Simulation summary

crystal	space group	case	observed	theory	remark	result
Hg2ClI	I4mm, tetragonal	+1% strain applied along the [110] axis	-	DFT-LDA	-	calculated band gap 1.25 eV
WAl2NbCo8	P3m1, trigonal	-	-	DFT (PBEsol)	-	magnetic moment per atom 0.23 μ_B/atom
NaCuO	P4/mmm	-	-	PBE+U	doubtful	hole effective mass mh* harmonically averaged over directions 0.897 mₑ
LiGaS2	P3m1, trigonal	-	-	SevenNet-l3i5 (machine-learned potential)	-	lowest optical phonon frequency at Γ (imaginary shown as negative) 23.78 1/cm
RbBe2BO3F2	R32	-3.6% biaxial strain in the (0001) plane, other dimensions held	unstrained RbBe2BO3F2 (R32): optical gap 8.18 eV (UV absorption edge)	PBE0@PBE	-	calculated Eg (direct) 8.727 eV
Ta3NbAs3P	C2, monoclinic	-	-	PET-MAD-S 1.6+D3(BJ) (machine-learned potential)	-	mean atomic volume 16.7 Å^3/atom
Ga2PAs	P3m1, trigonal	[11-20]–[1-100] shear strain: +4.5%	GaP0.5As0.5 (alloy, F-43m): smallest direct gap 2.04 eV (polycrystal, 1e+17 carriers per cm³, 300 K, electroreflectance)	r2SCAN meta-GGA	-	calculated Eg (direct) 1.076 eV
CdAlS2Cl	P2/m, monoclinic	-	-	PET-MAD-S 1.6 (machine-learned potential)	-	mean atomic volume 22.7 Å^3/atom
cubic LaAlO3	Pm-3m, cubic	-	LaAlO3 (R-3c): band gap 5.6 eV (single crystal, optical measurement)	PW91	-	calculated Eg (direct) 3.673 eV
AlNbO4	P-42_1m, tetragonal	-	-	DFT (PBEsol)	-	mean atomic volume 10.5 Å^3/atom
CaLi2ZrS4	Pc, monoclinic	-	-	DFT (PBEsol)	-	⟨d⟩ from the Li site to its 5 NNs 2.653 Å
CdZrO3	R3c, rhombohedral	+3% [1-100] uniaxial strain, lateral dimensions fixed	-	DFT (PBEsol)	-	hole effective mass mh* harmonically averaged over directions 2.384 mₑ; strain energy Es 9.887 meV/atom; applied uniaxial stress (σ > 0 for tension) 8.209 GPa
Sc4Se3S	Pm-3m, cubic	-	-	r2SCAN meta-GGA	-	bulk modulus 92 GPa
Sc2TaVO8	I-4, tetragonal	-	-	r2SCAN meta-GGA	-	cell parameter a 4.935 Å; cell parameter along the c axis 10.53 Å; mass density 5.823 g/cm^3; average nearest-neighbor distance 1.868 Å; shortest bond length from O to its first coordination sphere 1.729 Å; first-shell O bond distance (max.) 2.213 Å
rutile WO2	P4_2/mnm, tetragonal	+1.6% isotropic strain within the (001) plane	-	DFT (PBEsol)	-	calculated band gap 0.00 eV
Cu2AlGaO4	P-31m, trigonal	-	-	DFT (PBEsol)	-	mass density 5.726 g/cm^3; average nearest-neighbor distance 1.876 Å; cell parameter a 5.045 Å; cell parameter along the c axis 11.36 Å
AgSbTe2	P4_2/mmc, tetragonal	-	AgSbTe2 (rocksalt, Fm-3m): band gap 0.01 eV	r2SCAN meta-GGA	-	calculated band gap 0.00 eV
TiSi2O6	C2	-1% biaxial strain in the (001) plane	-	DFT (PBE)	-	cell parameter a 9.364 Å; b-axis length 4.992 Å; cell parameter along the c axis 5.769 Å; mass density 2.464 g/cm^3; average nearest-neighbor distance 1.650 Å; shortest bond length from O to its first coordination sphere 1.628 Å
GaTaSe4	P2/m, monoclinic	+3% strain applied along the [001] axis	-	revPBE	-	near-Fermi-level density of states (DOS, window half-width ≈ 0.2 eV) 0.295 states/eV per atom
Al2SeS	P3m1	at 4.5 GPa	-	PBE0	-	calculated band gap 2.30 eV
RbMnH3	Pm-3m, cubic	-	-	PW91	-	magnetic moment per atom 0.00 μ_B/atom
Sn2BiNbO6	-	2D form, ε_biax = +1.6% in plane	-	PET-MAD-S 1.6 (machine-learned potential)	-	strain energy Es 4.818 meV/atom; average in-plane stress (tensile positive) 1.774 N/m
PbSi2Ge3	Cm	+2.25% biaxial strain in the (100) plane, other dimensions held	-	DFT (PBE)	-	near-Fermi-level density of states (DOS, window half-width ≈ 0.4 eV) 0.128 states/eV per atom; strain energy Es 9.678 meV/atom; mean in-plane stress (negative in compression) 2.576 GPa
Al2BAs3	P3m1, trigonal	-	-	CHGNet 0.3.0 (machine-learned potential)	-	mean atomic volume 19.8 Å^3/atom